First-principles data

Within GGA-PBEsol, SrTiPt2Ga [I-4m2] (-1.5% biaxial strain in the (001) plane) is found to have a cell volume per atom of 19.4 Å³ per atom.
Within MS-PBEl, In4NP2Sb [No. 156] is found to have a cell volume per atom of 25.5 Å³ per atom.
Within PET-OMAD-S (machine-learned potential), C3MoN3Nb5 [No. 156] is found to have a cell volume per atom of 10.5 Å³ per atom.
In the lab, TaMoN (P4/nmm) shows a volume of 12.34 Å³/atom (diffraction). TaMoN [P4/nmm] was studied in TPSS, where its cell volume per atom equals 12.4 Å³ per atom.
Within rVV10, Ti2Pt3Ga [P4/mmm] is found to have a cell volume per atom of 16.3 Å³ per atom.
Within GGA-PBEsol, BiInO8Ta2 [No. 2] (ε_biax = -1.6% in the (001) plane) is found to have a cell volume per atom of 12.4 Å³ per atom.
Within rVV10, SnH4 (stannane) [No. 15] (pressurized to 2 GPa) is found to have a cell volume per atom of 12.1 Å³ per atom.
CrGaO8V2 [No. 12] was studied in SevenNet-0 (machine-learned potential), where its cell volume per atom equals 12.2 Å³ per atom.
HfCoGe2 [P4/nmm] (+4.5% biaxial strain in the (110) plane) was studied in HSE, where its cell volume per atom equals 16.7 Å³ per atom.
ordered AlAs0.75Sb0.25 [No. 115] was studied in r²SCAN, where its cell volume per atom equals 24.4 Å³ per atom.
S3Se3Sn2Ti [No. 156] was studied in rVV10, where its cell volume per atom equals 24.0 Å³ per atom.
Ca6S8Zr [No. 225] was studied in r²SCAN, where its cell volume per atom equals 24.1 Å³ per atom.